Computed values

SbP (P-1), neutral Sb-on-P antisite, 36-atom cell, P-rich
functional: HSE06+D3(BJ)
remark: doubtful: it includes the strain energy of another functional's geometry
defect formation energy: -0.15 eV

ordered Zr₀.₅Ti₁.₅C (P3̄m1), N_C (next to 6 Ti), 1 in every 12 substituted
functional: DFT (PBEsol)
ΔE_sub: -2.21 eV

AgN₂NaO₄(100) surface (Fdd2), 3.8 Å thick
functional: PET-OMAD-S+D3(BJ) (machine-learned potential)
specific surface energy: 0.24 J/m2

Cu₃O₄Ti(010) surface (Cm), 7.3 Å thick
functional: HSE06 hybrid DFT
workfunction: 5.93 eV

TiS₃ (titanium trisulfide) (P2₁/m), Co_Ti, x_Co = 12.5%
functional: r2SCAN+rVV10
lattice parameter a: 4.950 angstrom
lattice parameter b: 3.429 angstrom
c-axis lattice parameter: 8.892 angstrom
⟨d_NN⟩ (dopant site, 8-fold coordination): 2.593 angstrom
relative variation of the volume per atom: 0.745 %

MnCo2Ge (Fm-3m)
functional: vdW-DF
electronic density of states near the Fermi level (within about 0.4 eV): 0.451 states/eV per atom
spin polarization P close to the Fermi level: 60.67 %
largest local magnetic moment (spin contribution): 3.068 μB
lab value: ordered moment = 3.25 μB (for Mn, XMCD)

Mn₃P₄Rh₃Sc (P6̄m2)
functional: PET-OMat-S (machine-learned potential)
atomic volume: 13.3 Å3/atom

Y2Hf2N3 (C2/m), (001) surface, 16.4 Å film
functional: r2SCAN meta-GGA
mean NN distance: 2.228 angstrom
slab thickness d between the centres of the outermost atoms: 14.57 angstrom
shortest nearest-neighbor distance: 2.045 angstrom

Sc4HfPd5 (P4/mmm), (110) surface, 9.2 Å film
functional: r2SCAN meta-GGA
specific surface energy: 1.33 J/m2

AlCo₃Nb₂ (P6₃/mmc)
functional: MACE-MPA-0 (machine-learned potential)
single-crystal elastic constant C44: 48.78 GPa
ν_H: 0.339
aggregate compressional wave velocity V_P: 6.004 km s⁻¹
aggregate shear-wave velocity V_S: 2.961 km s⁻¹
θ_D from the mean sound velocity: 418.8 K

Au6Ag5Sn (C2/m)
functional: EV93
electronic density of states near the Fermi level (within about 0.4 eV): 0.283 states/eV per atom

BeZnS2 (Pmn21)
functional: HSE06 hybrid DFT
atomic volume: 16.9 Å3/atom

CaGa₄O₇ (C2/c), Sn_Ga (site 1 of 2), 1 in every 8 substituted
functional: DFT (PBEsol)
calculated widest band gap in the vicinity of the Fermi level: 2.360 eV
calculated HOMO-LUMO energy gap ΔE_HL: 0.000 eV

BrLa₅Sb₃ (P6₃/mcm), neutral Sb_Br, 36-atom supercell
functional: HSE06 hybrid DFT
electronic density of states near the Fermi level (within about 0.4 eV): 0.619 states/eV per atom

AgMg₃Rh (C2/c), Li_Mg (next to 2 Ag, 9 Mg and 3 Rh), 1 in every 18 substituted
functional: DFT (PBEsol)
electronic density of states near the Fermi level (within about 0.4 eV): 0.390 states/eV per atom

AlBGaP₃ (P3m1), Be_B (site 1 of 2), 1 in every 6 substituted
functional: HSE06 hybrid DFT
calculated widest band gap in the vicinity of the Fermi level: 1.499 eV
calculated HOMO-LUMO energy gap ΔE_HL: 0.000 eV

Bi₃Ca₂In₂, (001) thin film, ~10 Å thick ({0001} of the parent hexagonal lattice), outermost In replaced by Ga
functional: DFT (PBEsol)
remark: doubtful
workfunction: 4.38 eV

La3Al2O7 (I4/mmm), Pb substituting for Al, 1 in 8
functional: BEEF-vdW
remark: doubtful: it includes the strain energy of another functional's geometry
ΔE_sub: 7.02 eV

BeS₅Zn₄(112̄0) surface (R3m), 5.6 Å thick
functional: HISS
electron affinity χ: 3.20 eV

Pd7Au (Fm-3m), Pt substituting for Pd (next to 2 Au and 10 Pd), 1 in 28
functional: HSE12s
electronic density of states near the Fermi level (within about 0.4 eV): 1.122 states/eV per atom

ordered Ta₀.₈Nb₀.₂(001) surface (I4/m), 9.8 Å thick
functional: DFT (PBEsol)
workfunction: 3.81 eV

Ag₃Au₃In₂ (Pmmm)
functional: HISS
atomic volume: 18.4 Å3/atom

BiHf₂Pd₉ (P4/mmm)
functional: HISS
electronic density of states near the Fermi level (within about 0.4 eV): 0.279 states/eV per atom

BaPt4In6 (P-6m2)
functional: r2SCAN meta-GGA
electronic density of states near the Fermi level (within about 0.4 eV): 0.336 states/eV per atom

CdInPSe, (112̄0) thin film, ≈8-Å-thick layer with the outermost P substituted by Sb, indices in the ordered crystal's lattice basis
functional: WC
electron affinity χ: 3.76 eV

H₂PdRb₂ (I4/mmm)
functional: HSE06 hybrid DFT
heat of formation: -0.31 eV atom⁻¹

CoTeY₃ (P2₁/m)
functional: MACE-MPA-0 (machine-learned potential)
heat of formation: -0.65 eV atom⁻¹

CoNi₃Pt(110) surface (I4mm), 5.5 Å thick
functional: HSE06 hybrid DFT
remark: doubtful
workfunction: 4.61 eV

KNa₂ (P6₃/mmc), neutral Naᵢ, supercell size: 36 atoms, chemical potential limit: K-rich
functional: PET-MAD-S 1.6 (machine-learned potential)
defect formation energy: 0.58 eV

Ag2Ga2SSe3 (C2), (100) surface, 16.3 Å film
functional: GAM
remark: doubtful: it includes the strain energy of another functional's geometry
specific surface energy: 0.45 J/m2

CrW(110) surface (Pm3̄m), 8.5 Å thick
functional: HSE06 hybrid DFT
remark: doubtful: it includes the strain energy of another functional's geometry
specific surface energy: 3.91 J/m2

pyrochlore gadolinium titanate, F_O (next to 4 Gd), 1 in every 28 substituted
functional: DFT (PBEsol)
ΔE_sub: 1.09 eV